Computed values

- Cl6 Cs1 Ge1 Sb1 (P312, trigonal): DD-PBE0 calculated energy gap 4.98 eV
- intermetallic LaPtIn4Ga2 (P4/mmm, tetragonal), -1.5% (001) biaxial strain: DFT (PBEsol) calculated energy gap 0.00 eV
- Ca4 Cl1 H1 N2 (R-3m, rhombohedral), lattice fixed to that of Sr4N2HCl: r2SCAN meta-GGA calculated energy gap 2.72 eV
- O12 Pb2 W2 Y2 Zn1 (R-3, rhombohedral), +1% (0001) biaxial strain, out-of-plane dimension fixed: r2SCAN meta-GGA calculated energy gap 2.95 eV
- elemental sulfur (S) (P21/c, monoclinic), +1% (010) biaxial strain: HSE06+D3(BJ) calculated energy gap 3.32 eV; vs experiment: unstrained S (Fddd): band gap = 2.5 eV
- Zr3PtNiAgAl3 (P-62c): HISS calculated energy gap 0.00 eV
- intermetallic Sc2FeIr (P4/mmm, tetragonal): r2SCAN meta-GGA calculated energy gap 0.00 eV
- lead tantalum zirconium oxide (Pb3TaZr2O9) (P-3m1, trigonal), lattice fixed to that of Pb3TaTi2O9: r2SCAN meta-GGA calculated energy gap 0.00 eV
- calcite-type iron(III) borate (R-3c, rhombohedral), +2% uniaxial strain parallel to [0001]: HSE06 hybrid DFT calculated energy gap 3.49 eV
- calcium manganese sulfide (Ca2MnS3) (C2/m, monoclinic), P = 2 GPa: PBEsol+DMFT calculated energy gap 2.44 eV
- As3 Ga4 In1 P2 (R3m, rhombohedral): DFT-LDA calculated energy gap 0.15 eV
- Zr8Co3Cu (C222), +0.5% biaxial strain in the (010) plane: r2SCAN meta-GGA calculated energy gap 0.00 eV
- Ge2 Mg2 S3 Te1 (Cm, monoclinic): HSE06 hybrid DFT calculated energy gap 1.19 eV
- intermetallic IrSn2 (Fm-3m, cubic), +1.6% (001) biaxial strain, out-of-plane dimension fixed: HSEsol calculated energy gap 0.00 eV; vs experiment: unstrained IrSn2 (Fm-3m): band gap = 0 eV (a metal, no gap)
- B4P3As (Amm2), on the lattice of B4P3Sb: DFT-LDA calculated energy gap 1.18 eV
- technetium(VI) fluoride (TcF6) (R-3, rhombohedral), P = 4 GPa: rVV10 calculated energy gap 0.00 eV
- Hf2 O8 Si1 Ti1 (Cmm2, orthorhombic): HSE06 hybrid DFT calculated energy gap 3.74 eV
- Hf2 S4 Sn1 Te2 (P3m1, trigonal): rev-vdW-DF2 calculated energy gap 0.00 eV
- barium gallium germanide (Ba3Ga4Ge2) (C2/m, monoclinic), +1.5% (001) biaxial strain: r2SCAN+D3(BJ) calculated energy gap 0.00 eV
- intermetallic Nb4Mo3Ni2 (P-3m1, trigonal), uniaxial ε_[1-100] = -2.25%, ε⊥ = 0: r2SCAN meta-GGA calculated energy gap 0.00 eV
- hexagonal dilithium peroxide (P63/mmc, hexagonal), P63/mmc before relaxation: HSEsol calculated energy gap 4.25 eV; vs experiment: optical gap = 3.0 eV (powder, 295 K, UV/Vis diffuse reflectance)
- As1 Be1 P1 Rb4 (R3m, rhombohedral): HSE06 hybrid DFT calculated energy gap 1.44 eV
- SrCa2MoN4 (Pmn21): HSE06 hybrid DFT calculated energy gap 3.71 eV
- intermetallic Np2Ni2In (P4/mbm, tetragonal): r2SCAN meta-GGA (remark: not the ground state) calculated energy gap 0.00 eV